{"compound": "Sr2MgGe2O7", "space_group": "#15", "method": "DFT (r2SCAN)", "density [g/cm³]": 4.82, "cohesive energy [eV/atom]": 5.28}
{"compound": "ScZrN2", "space_group": "I41/amd", "method": "DFT (r2SCAN)", "bulk modulus [GPa]": 241}
{"compound": "TaOCl3", "space_group": "#136", "method": "r²SCAN+rVV10", "binding energy of chains [meV/Å]": 178, "binding energy of chains without the dispersion term [meV/Å]": 37}
{"compound": "Fe2CoPd", "space_group": "#166", "method": "DFT (r2SCAN)", "volume [Å³/atom]": 12.7}
{"compound": "Cs3(NO2)2(N3)", "space_group": "#44", "method": "hybrid DFT (HSE06)", "volume [Å³/atom]": 26.5}
{"compound": "LiMnAlAs2", "space_group": "#115", "method": "DFT (r2SCAN)", "density [g/cm³]": 3.92, "cohesive energy [eV/atom]": 3.43}
{"compound": "spinel ZnFe2O4", "space_group": "Fd-3m", "method": "r²SCAN+U", "volume [Å³/atom]": 10.8, "experiment": "volume 10.74 Å³/atom (diffraction)"}
{"compound": "RhTe", "space_group": "P63/mmc", "method": "DFT (r2SCAN)", "density [g/cm³]": 9.58, "cohesive energy [eV/atom]": 4.20, "states at Fermi level [per eV per atom]": 0.58}
{"compound": "Ruddlesden–Popper La4Co3O10", "space_group": "#139", "method": "r²SCAN+U", "magnetisation [T]": 0.28, "size of the spin polarisation at Fermi level [%]": 100, "lead of parallel spins over the best other order [meV per magnetic atom]": 42}
{"compound": "Ta4WB5", "space_group": "#63", "method": "DFT (PBE)", "volume [Å³/atom]": 11.2}
{"compound": "ZnBe2N2", "space_group": "#44", "method": "DFT (r2SCAN)", "density [g/cm³]": 3.19, "energy above competing phases [meV/atom]": 116, "cohesive energy [eV/atom]": 4.44}
{"compound": "HgCd2F6", "space_group": "P-3m1", "method": "hybrid DFT (HSE06)", "formation energy [eV/atom]": -2.04}